Computed values

With r²SCAN, we obtain for LiVPtZn [F-43m] (constrained to the LiNbPtZn lattice) a Poisson's ratio νH in the Hill approximation of 0.273, a polycrystalline longitudinal elastic wave velocity vl of 4.367 km/s, a vt (polycrystal) of 2.439 km/s and an elastic Debye temperature θD of 331.3 K.
Calculations on BaZrO3 [Pm-3m] (on the lattice of BaNpO3) with GGA-PBEsol yield a Poisson's ratio νH in the Hill approximation of 0.185, a polycrystalline longitudinal elastic wave velocity vl of 5.698 km/s, a vt (polycrystal) of 3.544 km/s and an elastic Debye temperature θD of 455.4 K. When unstrained BaZrO3 (Pm-3m) is measured, the Poisson's ratio is 0.237 (polycrystal, 96% dense, 298 K) and the Debye temperature is 544 K (from elastic constants, ultrasonic pulse echo).
With vdW-DF-C09, we obtain for Li2CaGe [Fm-3m] a Poisson's ratio νH in the Hill approximation of 0.175, a polycrystalline longitudinal elastic wave velocity vl of 5.450 km/s, a vt (polycrystal) of 3.421 km/s and an elastic Debye temperature θD of 430.3 K.
Calculations on LuFeSi [I4/mmm] with r²SCAN (remark: doubtful: it relaxed to a cell whose proportions differ from the given one's by over 8%) yield a Poisson's ratio νH in the Hill approximation of 0.230, a polycrystalline longitudinal elastic wave velocity vl of 4.949 km/s, a vt (polycrystal) of 2.930 km/s and an elastic Debye temperature θD of 375.4 K.
Calculations on Sc4Po3Te [Pm-3m] with optB88-vdW yield a Poisson's ratio νH in the Hill approximation of 0.325, a polycrystalline longitudinal elastic wave velocity vl of 3.541 km/s, a vt (polycrystal) of 1.804 km/s and an elastic Debye temperature θD of 198.9 K.
With GGA-PBEsol, we obtain for AuSbAs [P213] a Poisson's ratio νH in the Hill approximation of 0.361, a polycrystalline longitudinal elastic wave velocity vl of 3.715 km/s, a vt (polycrystal) of 1.734 km/s and an elastic Debye temperature θD of 206.7 K.
Calculations on Mg5NbO6 [C2/m] with GGA-PBEsol yield a Poisson's ratio νH in the Hill approximation of 0.271, a polycrystalline longitudinal elastic wave velocity vl of 7.961 km/s, a vt (polycrystal) of 4.465 km/s and an elastic Debye temperature θD of 692.5 K.
Calculations on cubic cesium lead chloride with GGA-PBEsol yield a Poisson's ratio νH in the Hill approximation of 0.324, a polycrystalline longitudinal elastic wave velocity vl of 3.046 km/s, a vt (polycrystal) of 1.554 km/s and an elastic Debye temperature θD of 158.1 K. In the lab, it shows a Poisson's ratio of 0.373 (cubic perovskite, single crystal, 323 K, isotropic Hill average from single-crystal elastic constants, ultrasonic pulse), a longitudinal speed of sound of 2.594 km/s (cubic perovskite, 323 K, isotropic Hill average from single-crystal constants, pulse ultrasonic elastic constants), a transverse speed of sound of 1.166 km/s (cubic perovskite, 323 K, isotropic Hill average from single-crystal constants, pulse ultrasonic elastic constants) and a Debye temperature of 119 K (cubic perovskite, 323 K, from elastic constants, from Hill average velocities, pulse ultrasonic elastic constants).
Calculations on Mg2Sc6O [Fm-3m] with HSE yield a Poisson's ratio νH in the Hill approximation of 0.213, a polycrystalline longitudinal elastic wave velocity vl of 6.554 km/s, a vt (polycrystal) of 3.955 km/s and an elastic Debye temperature θD of 472.2 K.
Calculations on Pt2TeSe6 [P-31m] with GGA-PBEsol yield a Poisson's ratio νH in the Hill approximation of 0.301, a polycrystalline longitudinal elastic wave velocity vl of 3.312 km/s, a vt (polycrystal) of 1.766 km/s and an elastic Debye temperature θD of 211.6 K.
Calculations on lithium orthovanadate (Li3VO4) [I-43m] with r²SCAN yield a Poisson's ratio νH in the Hill approximation of 0.207, a polycrystalline longitudinal elastic wave velocity vl of 7.662 km/s, a vt (polycrystal) of 4.657 km/s and an elastic Debye temperature θD of 755.6 K.
Calculations on MgHfNi4 [F-43m] with HSE yield a Poisson's ratio νH in the Hill approximation of 0.314, a polycrystalline longitudinal elastic wave velocity vl of 5.277 km/s, a vt (polycrystal) of 2.750 km/s and an elastic Debye temperature θD of 389.5 K.
Calculations on Hf3Al [Pm-3n] (on the lattice of Nb3Al) with GGA-PBEsol yield a Poisson's ratio νH in the Hill approximation of 0.321, a polycrystalline longitudinal elastic wave velocity vl of 4.672 km/s, a vt (polycrystal) of 2.398 km/s and an elastic Debye temperature θD of 310.9 K.
Calculations on SrPdCl6 [R-3] with GGA-PBEsol (remark: doubtful: two programs disagree under PBEsol) yield a Poisson's ratio νH in the Hill approximation of 0.347 and a polycrystalline longitudinal elastic wave velocity vl of 3.371 km/s.